Compound; Symmetry; experiment; Theory; Result
wurtzite InP; P63mc; InP (F-43m): shear modulus = 34 GPa, Young's modulus = 86 GPa; DFT (PBE); "VRH shear modulus G 30.94 GPa; modulus of elasticity (Hill average) 79.10 GPa; c11 104.5 GPa; c12 42.27 GPa; c13 30.57 GPa"
AlInPSb; P3m1; -; PBE+D3(BJ); "VRH shear modulus G 29.12 GPa; modulus of elasticity (Hill average) 74.79 GPa; c11 101.4 GPa; c12 40.50 GPa; c13 28.29 GPa"
ordered Ga0.5Al0.5As; P3m1; -; DFT (PBEsol); "VRH shear modulus G 40.03 GPa; modulus of elasticity (Hill average) 101.2 GPa; c11 130.4 GPa; c12 48.06 GPa; c13 33.66 GPa"
rock-salt BaO; Fm-3m; shear modulus = 36.7 GPa, C11 = 126.14 GPa (rock salt, 298 K), C12 = 48.1 GPa (single crystal, 293 K, ultrasonic), C44 = 34 GPa (single crystal, single-crystal ultrasonics); r2SCAN meta-GGA; "VRH shear modulus G 38.95 GPa; modulus of elasticity (Hill average) 99.64 GPa; c11 135.9 GPa; c12 44.80 GPa; c44 35.08 GPa"